compound	symmetry	system	method	remark	result	measured
Nb2CuAl intermetallic	#47	(001) plane strained biaxially by -0.5%	r²SCAN	-	cell volume per atom 15.7 Å³ per atom	-
AlB2N3	Fmm2	-	rVV10	-	calculated min. direct gap 3.648 eV	-
Au	Fm-3m	-	RPBE+D3	-	cell volume per atom 18.4 Å³ per atom	volume 16.88 Å³/atom (293 K, diffraction)
CuAlGeSe4	#82	(100) plane strained biaxially by -1%	PBEsol	-	m_e* 0.50 m₀	-
ordered GeSe0.5Te0.5	#31	-	r2SCAN+rVV10	-	m_e* 0.36 m₀	-
barium nickel arsenide BaNi2As2	#139	at a pressure of 20 GPa	PW91	-	electronic density of states near the Fermi level (within about 0.2 eV) 0.525 states/eV per atom	-
Fe4Co3Pt intermetallic	#123	-	r2SCAN+rVV10	-	electronic density of states near the Fermi level (within about 0.2 eV) 0.693 states/eV per atom; degree of spin polarisation around E_F -59.49 %; largest single-site spin moment (m_max) 3.157 μB	-
niobium molybdenum selenide NbMo2Se4	#12	+3% [001] uniaxial strain, lateral dimensions fixed	SevenNet-l3i5 (machine-learned potential)	-	strain energy 4.791 meV atom⁻¹; axial stress under uniaxial loading (tensile positive) 2.350 GPa	-
Ti2CN	#47	P4/mmm ordering	TPSS	-	electronic density of states near the Fermi level (within about 0.4 eV) 0.302 states/eV per atom	-
CuW2O6	Fm-3m	-	PET-OMAD-S (machine-learned potential)	-	lowest q = 0 optical phonon frequency ν_opt (minus sign if imaginary) -163.1 cm^-1	-
potassium mercury phosphide K4HgP2	#166	-	SCAN	-	m_e* 0.32 m₀	-
In2AlP2As	P3m1	-	LDA	-	heat of formation -0.30 eV atom⁻¹	-
La3AgSiS7	#173	(0001) plane strained biaxially by -1%	PBE	-	length of lattice vector a 10.38 Å; c-axis length 5.885 Å; density 4.695 g/cm³; avg. NN distance r_NN 2.435 Å; shortest bond length from La to its first coordination sphere 2.913 Å; maximum first-shell La–neighbour separation r_max 3.727 Å	unstrained La3AgSiS7 (hexagonal, P63): a = 10.421 Å
ordered Zn1.5Mg1.5N2	#10	-	r²SCAN	-	m_e* 0.22 m₀	-
MgMnS2	P-4m2	-	PET-OMat-S (machine-learned potential)	-	heat of formation -0.99 eV atom⁻¹	-
titanium iridium silicide Ti7IrSi8	#6	-	PBEsol	-	electronic density of states near the Fermi level (within about 0.4 eV) 0.511 states/eV per atom	-
ordered Nb0.5Ta0.5Si	#123	-	PBE	-	electronic density of states near the Fermi level (within about 0.2 eV) 0.646 states/eV per atom; Fermi velocity averaged over the Fermi surface 5.581 10⁵ m/s; Hill-averaged shear modulus G_H 64.43 GPa; modulus of elasticity (Hill average) 170.0 GPa; elastic tensor component C11 241.9 GPa; elastic tensor component C12 183.2 GPa	-
ordered Ga0.5Al0.5As	#8	+0.75% uniaxial deformation along [100]	HSE06@PBE	-	calculated bandgap 1.78 eV	-
CoAl3 intermetallic	#221	+1.2% uniaxial deformation along [111]	WC	-	calculated bandgap 0.00 eV	-
MgZn2O3	C2/m	+0.75% biaxial strain in the (001) plane	PBEsol	-	m_e* 0.22 m₀	-
titanium monoaluminide	#187	(11-20) plane strained biaxially by +0.8%	EAM (force field)	-	cell volume per atom 17.8 Å³ per atom	-
ordered Hf0.5Zr0.5N	#123	+2.4% biaxial strain parallel to (001), zero out-of-plane strain	PBEsol	-	electronic density of states near the Fermi level (within about 0.2 eV) 0.325 states/eV per atom; Fermi velocity averaged over the Fermi surface 9.737 10⁵ m/s; strain energy 25.98 meV atom⁻¹; mean biaxial stress (tension positive) 14.62 GPa	-
ZrMoO5	Pm	+2% biaxial strain in the (010) plane	LDA	-	orientationally averaged effective hole mass (harmonic average) 1.817 m₀; strain energy 10.56 meV atom⁻¹; mean biaxial stress (tension positive) 6.268 GPa	-
Pt2Ni2Ga3Al3 intermetallic	#6	-	PBE	-	shortest bond length from Ni to its first coordination sphere 2.449 Å; maximum first-shell Ni–neighbour separation r_max 2.879 Å	-
lanthanum cobalt aluminum oxide La2CoAlO6	#123	at a pressure of 4 GPa	PBE	doubtful	electronic density of states near the Fermi level (within about 0.2 eV) 0.147 states/eV per atom	-
HgTe	P3221	+1% biaxial strain in the (0001) plane	PET-OMat-S+D3(BJ) (machine-learned potential)	-	cell volume per atom 30.7 Å³ per atom	unstrained HgTe (F-43m): volume 34.01 Å³/atom (diffraction)
lead hafnium zirconium oxide Pb2HfZrO6	#123	-	PBE	-	cell volume per atom 14.6 Å³ per atom	-
V3Re	P4/mmm	-	r²SCAN	-	heat of formation -0.30 eV atom⁻¹	-
fluorite-type magnesium difluoride	-	-1% uniaxial deformation along [110]	vdW-DF-cx	-	strain energy 0.161 meV atom⁻¹; axial stress under uniaxial loading (tensile positive) -0.572 GPa	-
sodium bismuth disulfide	#166	at a pressure of 1.5 GPa	PBE+D3	-	cell volume per atom 23.3 Å³ per atom	-
SrCoAsO2	#123	-	LDA	-	electronic density of states near the Fermi level (within about 0.2 eV) 1.088 states/eV per atom; degree of spin polarisation around E_F -49.72 %; largest single-site spin moment (m_max) 1.341 μB	-
Al2Cu intermetallic	#164	-	PET-MAD-S 1.6 (machine-learned potential)	-	cell volume per atom 14.2 Å³ per atom	Al2Cu (I4/mcm): volume 14.96 Å³/atom (diffraction)